PET-OMat-S (machine-learned potential) gives the scandium gallium aluminum nitride ScGaAl₂N₄ in P3m1, No. 156 a C44 of 66.83 GPa, a VRH Poisson's ratio of 0.282, a longitudinal wave velocity of the polycrystalline aggregate of 8.463 km s⁻¹, a S-wave velocity of the polycrystalline material of 4.662 km s⁻¹ and a Debye temperature Θ_D from the average sound velocity of 677.9 K.
SevenNet-l3i5+D3(BJ) (machine-learned potential) predicts that the indium gallium nitride InGa₂N₃ in P6₃mc, No. 186 has a G_H of 71.61 GPa, a VRH Young's modulus of 186.2 GPa, a C11 of 257.7 GPa, a C12 of 117.3 GPa, a C13 of 86.86 GPa and a C33 of 301.8 GPa.
PBEsol predicts that the calcium indium arsenide Ca₂In₃As₃ in P4mm, No. 99 has a near-Fermi-level density of states (DOS, window half-width ≈ 0.2 eV) of 0.283 states/eV per atom, a G_H of 21.16 GPa, a VRH Young's modulus of 54.70 GPa, a C11 of 72.98 GPa, a C12 of 48.28 GPa and a C13 of 25.38 GPa.
In the lab, unstrained NaMnO2 (P-1) shows an ordered moment of 2.92 μB (for Mn, neutron powder diffraction). r²SCAN+rVV10 predicts that the sodium manganese oxide NaMnO₂ in P1̄, No. 2 ((001) biaxial strain, ε = -3%) has a highest spin magnetic moment among all atomic sites of 3.604 Bohr magnetons.